NaScCuAgCl6 (space group R3) / r²SCAN / ΔH_f -1.63 eV/atom
W3Ta (space group Ama2) / EAM (force field) / volume 17.1 A^3/atom
ordered Ga0.875Al0.125S (space group P3m1) / B1WC / calculated bandgap 2.24 eV
L12 PtPd3 (space group Pm-3m) / r²SCAN / volumetric mass density 14.27 g cm⁻³ / ⟨d_NN⟩ 2.766 Å / lattice constant a 3.912 Å / ⟨d_NN⟩ (Pd site, 12-fold coordination) 2.766 Å
Nb4NiRu (space group P2/m) / r²SCAN / average DOS within approximately ±0.4 eV of the Fermi level 1.025 states/eV per atom / max. Γ phonon freq. (computed cell) 242.7 cm-1
AlSc3GaN5 (space group R3m) / GGA-PBEsol / stiffness matrix element C13 96.67 GPa / stiffness matrix element C33 475.6 GPa / stiffness matrix element C44 128.0 GPa / ν_VRH 0.233 / polycrystalline P-wave velocity 9.201 km/s / v_t (polycrystal) 5.428 km/s
PdPtAgS3 (space group C2/m) / GGA-PBEsol / volume 17.8 A^3/atom
Y2InSn (space group Amm2) / GGA-PBEsol / ΔH_f -0.71 eV/atom
AlGeS (space group R-3m) / r2SCAN0 / calculated minimum vertical band gap 2.040 eV
MgBe3H4F4 (space group C2) / GGA-PBEsol (remark: doubtful) / direction-averaged hole mass m_h (harmonic mean) 3.743 m_0
Cu3CdZn2S6 (space group P3m1) / r²SCAN / min. optical phonon freq. at Γ (imag. as negative) 30.52 cm-1
CdSn3O4 (space group Amm2) / PBEsol+D3(BJ) / calculated bandgap 0.00 eV
NaFeS3 (space group R-3) / PET-MAD-S 1.6 (machine-learned potential) (remark: doubtful: it relaxed to a cell whose proportions differ from the given one's by over 8%; without LO-TO splitting) / highest Γ-point phonon frequency 403 cm-1
W2STe2Se (space group Cm) / optB88-vdW / electron effective mass 0.52 m_0
Ga3AlP3Sb (space group Amm2) / PET-OMAD-S (machine-learned potential) / arithmetic mean of the Voigt and Reuss shear moduli 37.15 GPa / aggregate Young's modulus Y (VRH) 94.45 GPa / ν_VRH 0.271 / empirically estimated Vickers hardness 5.610 GPa / polycrystalline P-wave velocity 5.294 km/s / v_t (polycrystal) 2.967 km/s
NaNiO2 (space group P21/c), +3% shear strain between [100] and [010] / vdW-DF-C09 / average DOS within approximately ±0.2 eV of the Fermi level 0.221 states/eV per atom / spin polarization P close to the Fermi level 92.34 % / largest on-site spin moment 0.711 μ_B [experiment: unstrained NaNiO2 (monoclinic Jahn-Teller distorted layered structure, C2/m): ordered moment 1 μB (powder, for Ni, neutron diffraction)]
Ti6AgSb2 (space group P-62m) / optB86b-vdW / average DOS within approximately ±0.2 eV of the Fermi level 0.894 states/eV per atom
ordered Ta0.5Nb0.5N (space group Fmmm) / HSE / volume 12.6 A^3/atom
Li2TiI6 (space group R-3) / HSE06+D3 (remark: without LO-TO splitting) / highest Γ-point phonon frequency 283 cm-1
wurtzite GaAs (space group P63mc), +4.5% shear strain between [0001] and [11-20] / LDA / min. optical phonon freq. at Γ (imag. as negative) 53.69 cm-1
Y2LuAuZn2 (space group P-3m1) / PBEsol+SOC / average DOS within approximately ±0.2 eV of the Fermi level 0.709 states/eV per atom
LaInCu2O4 (space group P-3m1) / LDA+U (remark: doubtful) / direction-averaged hole mass m_h (harmonic mean) 3.072 m_0
Ga3AlBP5 (space group R3m) / GFN1-xTB (tight binding) / min. optical phonon freq. at Γ (imag. as negative) 55.67 cm-1
AgMg2GaO4 (space group I-42m) / SOGGA / min. optical phonon freq. at Γ (imag. as negative) 81.65 cm-1